Calculated properties

Formula & Symmetry & experiment & Method & Remark & Result \\
\hline
K3PaSn2O6 & #164 & - & HSE06 & - & calculated minimum vertical gap between the valence and conduction bands 3.80 eV; calculated E_gap with SO coupling 3.18 eV; calculated minimum vertical band gap in the presence of SOC 3.77 eV \\
Li3TaO4 & #13 & Li3TaO4 (alloy, Fm-3m): smallest direct gap 4.95 eV (diffuse reflectance), band gap 4.65 eV & GW (G0W0 from r2SCAN) & - & calculated minimum vertical gap between the valence and conduction bands 7.16 eV; Z factor at the valence band edge 0.78; Z(CBM) 0.82; calculated E_gap with SO coupling 7.06 eV; calculated minimum vertical band gap in the presence of SOC 7.13 eV \\
CuRe2(NH3)4O8 & P-1 & - & r2SCAN+rVV10 & - & calculated minimum vertical gap between the valence and conduction bands 2.39 eV; calculated E_gap with SO coupling 1.77 eV \\
CoGeTe & #61 & band gap 0.6 eV (orthorhombic, approximate) & HSE06 & - & calculated minimum vertical gap between the valence and conduction bands 0.88 eV; calculated E_gap with SO coupling 0.78 eV; calculated minimum vertical band gap in the presence of SOC 0.85 eV \\
RbV4S8 & #12 & - & HSE06 & - & calculated minimum vertical gap between the valence and conduction bands 0.43 eV \\
Na3Bi3USe8 & #166 & - & r2SCAN+rVV10 & - & calculated minimum vertical gap between the valence and conduction bands 1.02 eV; calculated E_gap with SO coupling 0.45 eV \\
BaZr(IO3)6 & #2 & - & HSE06 & - & calculated minimum vertical gap between the valence and conduction bands 4.82 eV; calculated E_gap with SO coupling 4.71 eV; calculated minimum vertical band gap in the presence of SOC 4.77 eV \\
Ba5CrN5 & #12 & - & HSE06 & - & calculated minimum vertical gap between the valence and conduction bands 0.61 eV; calculated E_gap with SO coupling 0.46 eV \\
BaTiO3 & P-3m1 & BaTiO3 (perovskite, P4mm): band gap 3.3 eV (approximate); BaTiO3 (tetragonal, P4mm): smallest direct gap 3.05 eV (single crystal, 298 K, from k^2 extrapolation, optical absorption edge) & HSE06 & - & calculated minimum vertical gap between the valence and conduction bands 3.21 eV; calculated E_gap with SO coupling 3.20 eV \\
HgPdTeO6 & #163 & - & HSE06 & - & calculated minimum vertical gap between the valence and conduction bands 2.88 eV; calculated E_gap with SO coupling 2.81 eV; calculated minimum vertical band gap in the presence of SOC 2.83 eV \\
Lu3Y13O24 & #1 & - & HSE06 & - & calculated minimum vertical gap between the valence and conduction bands 5.54 eV; calculated E_gap with SO coupling 5.51 eV; calculated minimum vertical band gap in the presence of SOC 5.51 eV \\
BiCmTe3 & R3m & - & r2SCAN+rVV10 & - & calculated minimum vertical gap between the valence and conduction bands 1.18 eV \\
AgFeCr2O8 & #164 & - & HSE06 & - & calculated minimum vertical gap between the valence and conduction bands 2.20 eV \\
CsBa2Cr2F11 & #139 & - & HSE06 & - & calculated minimum vertical gap between the valence and conduction bands 5.93 eV \\
Fr2PtO2 & #139 & - & HSE06 & - & calculated minimum vertical gap between the valence and conduction bands 2.94 eV \\
Na6ZnS4 & P63mc & band gap 3.47 eV (diffuse reflectance) & HSE06 & - & calculated minimum vertical gap between the valence and conduction bands 3.24 eV; calculated E_gap with SO coupling 3.24 eV \\
TlAg2SbCl6 & #148 & - & HSE06 & - & calculated minimum vertical gap between the valence and conduction bands 3.40 eV; calculated E_gap with SO coupling 3.07 eV; calculated minimum vertical band gap in the presence of SOC 3.07 eV \\
Sr2GaTaO6 & C2/m & - & r2SCAN & - & calculated minimum vertical gap between the valence and conduction bands 4.60 eV; calculated E_gap with SO coupling 4.51 eV \\
K2Cd3Br8 & #12 & - & HSE06 & - & calculated minimum vertical gap between the valence and conduction bands 4.19 eV; calculated E_gap with SO coupling 4.08 eV \\
In3HfF7 & #8 & - & HSE06 & - & calculated minimum vertical gap between the valence and conduction bands 3.61 eV; calculated E_gap with SO coupling 3.12 eV; calculated minimum vertical band gap in the presence of SOC 3.59 eV \\
Rb2LiYAt6 & #225 & - & HSE06 & - & calculated minimum vertical gap between the valence and conduction bands 3.38 eV; calculated E_gap with SO coupling 2.69 eV; calculated minimum vertical band gap in the presence of SOC 2.69 eV \\
In3IBr2 & I4/mmm & - & HSE06 & - & calculated minimum vertical gap between the valence and conduction bands 1.26 eV; calculated E_gap with SO coupling 1.21 eV; calculated minimum vertical band gap in the presence of SOC 1.21 eV \\
Sc2SnSe4 & Cmcm & - & r2SCAN & - & calculated minimum vertical gap between the valence and conduction bands 1.15 eV; calculated E_gap with SO coupling 0.69 eV \\
C26H8F2N4S4 & #2 & - & HSE06 & - & calculated minimum vertical gap between the valence and conduction bands 0.81 eV; calculated E_gap with SO coupling 0.78 eV \\
KBi(C2O4)2·5H2O & Fdd2 & - & HSE06 & - & calculated minimum vertical gap between the valence and conduction bands 4.24 eV; calculated E_gap with SO coupling 4.11 eV; calculated minimum vertical band gap in the presence of SOC 4.11 eV \\
La2TmInO6 & P21/c & - & HSE06 & 4f levels left out & calculated minimum vertical gap between the valence and conduction bands 5.97 eV \\
Cs3RbAu2Sb2 & Pm & - & r2SCAN+rVV10 & - & calculated minimum vertical gap between the valence and conduction bands 1.35 eV; calculated E_gap with SO coupling 1.10 eV \\
BaBiMgF7 & P21/c & - & r2SCAN & - & calculated minimum vertical gap between the valence and conduction bands 5.99 eV; calculated E_gap with SO coupling 4.98 eV \\
Tl3TmY2S6 & #12 & - & HSE06 & 4f levels left out & calculated minimum vertical gap between the valence and conduction bands 2.58 eV; calculated E_gap with SO coupling 1.87 eV; calculated minimum vertical band gap in the presence of SOC 2.36 eV \\
Sr3SnTe4 & P4/mmm & - & HSE06 & - & calculated minimum vertical gap between the valence and conduction bands 1.18 eV; calculated E_gap with SO coupling 1.04 eV; calculated minimum vertical band gap in the presence of SOC 1.04 eV \\
PuHCl5 & #15 & - & HSE06 & - & calculated minimum vertical gap between the valence and conduction bands 2.46 eV \\
MgGeN2 & I-42d & MgGeN2 (Pna21): band gap 4.28 eV (film, optical transmittance) & HSE06 & - & calculated minimum vertical gap between the valence and conduction bands 3.96 eV; calculated E_gap with SO coupling 3.96 eV \\